Simulation summary

Task: estimate the PET-OMat-S (machine-learned potential) result for YMn3Ta3Ge6 in P6mm.
Answer: average volume per atom 16.8 A^3/atom

Q: What does PBE give for CrFe2P12 in P21/c?
A: The lattice parameter along the a axis is 4.710 Å, the unit-cell parameter b is 13.72 Å, the unit-cell edge length c is 7.078 Å and the interaxial angle β in the conventional cell is 101.5 deg.

Q: What does LDA (VWN) give for ScLiSn in F-43m?
A: The density of states within about 0.2 eV of the Fermi energy is 0.206 states/eV per atom and the avg. Fermi velocity v_F is 3.633 10⁵ m/s.

Task: estimate the PBEsol result for Ba-122 (BaFe2As2) (+2.4% (001) biaxial strain, out-of-plane dimension fixed).
Answer: mean nearest-neighbor separation 2.544 Å, smallest first-neighbour distance of arsenic 2.321 Å and distance from As to its farthest first-shell neighbor 2.321 Å

Q: What does RPBE give for Ti3ScN in Pm-3m (external pressure of 1.5 GPa)?
A: The theoretical E_gap is 0.00 eV.

Q: What does PBEsol give for Cu2PtO2 in C2/c?
A: The average Pt-site bond length (4 nearest neighbors) is 2.340 Å.

Q: What does LDA give for BaVSb2 in I4/mmm (remark: doubtful: it includes the strain energy of another functional's geometry)?
A: The E_form is -0.44 eV/atom.

Q: What does PBE give for MnCrOS in Pm?
A: The magnetic moment per atom is 0.02 Bohr magnetons per atom.

Task: estimate the PET-OMat-S (machine-learned potential) result for VPtNi in Imm2.
Answer: average volume per atom 13.1 A^3/atom

Task: estimate the PET-OMat-S (machine-learned potential) result for Mn in Fmmm (external pressure of 10 GPa).
Answer: average volume per atom 10.5 A^3/atom
Experimentally, Mn (I-43m) at ambient pressure has a volume of 12.20 Å³/atom (diffraction).

Q: What does rVV10 give for AlBNAs in P-6m2 (in the unit cell of AlBNP)?
A: The theoretical direct gap E_g,dir is 0.568 eV.

Task: estimate the PBEsol result for Ta3Mo3Co7 in R3m (remark: doubtful: it includes the strain energy of another functional's geometry).
Answer: E_form -0.20 eV/atom

Q: What does RPBE give for rock-salt ZrC in Fm-3m?
A: The second-order elastic constant C44 is 153.7 GPa.
In the lab, it shows a C44 of 159.3 GPa (cubic, single crystal, 298 K).

Q: What does PBE give for Ca2LaRuO6 in R-3?
A: The E_form is -2.38 eV/atom.

Q: What does r2SCAN+SOC give for Nb2CIn MAX phase in P63/mmc?
A: The average volume per atom is 15.8 A^3/atom.

Q: What does PBE give for TiVO4 in Pmmm (-0.5% (001) biaxial strain)?
A: The density of states within about 0.4 eV of the Fermi energy is 0.385 states/eV per atom, the spin polarisation near the Fermi level is 91.34 %, the largest atomic spin magnetic moment is 1.030 Bohr magnetons, the strain energy per atom is 1.045 meV/atom and the mean in-plane stress σ_∥ (positive = tensile) is -2.885 GPa.

Q: What does MACE-MPA-0 (machine-learned potential) give for AuCu3In4 in P3m1?
A: The lowest Γ-point phonon frequency excluding acoustic modes (imaginary reported as negative) is 19.86 cm^-1.

Task: estimate the PBEsol0 result for Hg2Zn2S3Se in P3m1.
Answer: theoretical E_gap 1.46 eV

Task: estimate the LDA result for InBNAs in P3m1.
Answer: lowest Γ-point phonon frequency excluding acoustic modes (imaginary reported as negative) 94.98 cm^-1

Task: estimate the LDA result for Y2HfSiO7 in Cm (-0.5% uniaxial strain along [001]).
Answer: distance from Si to its farthest first-shell neighbor 1.668 Å and average lateral strain 0.160 %

Q: What does PW91 give for cubic LaCoO3 in Pm-3m (external pressure of 1.5 GPa)?
A: The magnetic moment per atom is 0.26 Bohr magnetons per atom.
In the lab, LaCoO3 (phase not stated) shows a saturation moment per atom of 0.12 μB (10 K, tensile-strained epitaxial film on LSAT(110), magnetization curve).

Q: What does PBE give for Ga2SiO5 in Pnnm (+1% (010) biaxial strain)?
A: The distance from O to its farthest first-shell neighbor is 1.916 Å and the strain perpendicular to the (010) plane is -0.819 %.

Task: estimate the PBEsol result for PdPb2 in I4/mcm (-3% uniaxial strain along [001]).
Answer: density of states within about 0.2 eV of the Fermi energy 0.508 states/eV per atom

Task: estimate the LDA result for ZrTaNbN3 in C2/m.
Answer: average volume per atom 10.8 A^3/atom

Q: What does PBE give for cubic antiperovskite Ni3ZnN?
A: The density is 7.932 g/cm^3, the mean nearest-neighbor separation is 2.040 Å, the lattice parameter along the a axis is 3.768 Å and the average Ni-site bond length (2 nearest neighbors) is 1.884 Å.
When it is measured, a = 3.756 Å (cubic anti-perovskite).

Q: What does PBEsol give for PVO4 in Cmmm (+2.4% (001) biaxial strain, out-of-plane dimension fixed)?
A: The magnetic moment per atom is 0.00 Bohr magnetons per atom.

Q: What does PBE give for Ge2OF5 in C2/m (remark: doubtful; without LO-TO splitting)?
A: The maximum zone-center phonon frequency (no LO-TO splitting) is 738 cm^-1.

Task: estimate the PBEsol result for Pb3Si3N8 in R3 (remark: doubtful: the gap is so narrow that the bands may be inverted).
Answer: harmonic mean of the directional hole effective masses 1.332 m_e

Task: estimate the PBEsol result for SiGe in P3m1 (-0.8% biaxial strain in the (0001) plane).
Answer: lowest Γ-point phonon frequency excluding acoustic modes (imaginary reported as negative) 53.29 cm^-1

Task: estimate the PBEsol result for Zr4AlSiC2 in Pm (at 20 GPa).
Answer: lattice parameter along the a axis 4.920 Å, unit-cell parameter b 3.188 Å, unit-cell edge length c 7.418 Å, density 6.415 g/cm^3, mean nearest-neighbor separation 2.255 Å and avg. 1NN shell distance (Zr site) 2.291 Å

Q: What does GFN1-xTB (tight binding) give for In4SbP3 in P-43m (+4.5% biaxial strain in the (001) plane, other dimensions held)?
A: The strain energy per atom is 42.42 meV/atom and the mean in-plane stress σ_∥ (positive = tensile) is 4.834 GPa.

Task: estimate the PBE result for Ba2SO in P4/mmm (remark: doubtful: it includes the strain energy of another functional's geometry).
Answer: E_form -2.09 eV/atom